First-principles data

Compound, Symmetry, System, measured, Functional, Remark, Theoretical VBM–CBM gap [eV]
aluminum indium gallium nitride (AlIn3Ga2N6), #1, -, -, PBE0@PBE, -, 2.41
ordered GaTe0.5Se0.5, #156, "2D sheet, 4 monolayers", "GaTe0.5Se0.5 (alloy, monoclinic, C2/m): band gap = 1.8 eV (nanostructure, photoluminescence)", LDA, -, 0.29
MoSSe, #6, "2D sheet, 1L", "MoSSe (Janus 1H monolayer, P3m1): optical gap = 1.75 eV (monolayer, 77 K, photoluminescence)", HSE06@PBE, -, 2.17
(010)-oriented yttrium tantalate surface, #14, 7.4 Å thick film, "YTaO4 (phase not stated): optical gap = 5.1 eV (undoped, absorption and luminescence spectra)", HSE06@PBE, -, 5.38
rhombohedral BiI3, R-3, "sheet, 1 layer", "BiI3 (6-layer polytype, R-3): band gap = 2.8 eV (film, 1 layer, scanning tunnelling spectroscopy)", HSE06@PBE, "doubtful: the k-points may have missed a band edge, or a crossing of bands", 3.29
ordered Hf0.5Zr0.5SiO4, #119, -, -, HSE06, -, 6.49
CuPt-ordered InP0.5As0.5, -, -, -, HSEsol, -, 0.72
YVO4, I41/amd, "(100) surface, 10.7 Å film", bulk YVO4 (I41/amd): band gap = 3.8 eV, HSE06, -, 4.30
hexagonal gallium(II) telluride, #194, -, "GaTe (P63/mmc): smallest direct gap = 1.45 eV (film, optical transmission)", PBE+D4, -, 0.00
Mg2GeSiN4, Pc, -, -, GLLB-SC, -, 5.61
InTaS2Se2, Pm, -, -, HSE06, -, 0.59
GeSb2SeTe3, #160, "2D sheet, 2 monolayers", -, r²SCAN, doubtful: so small a gap may close between the k-points, 0.08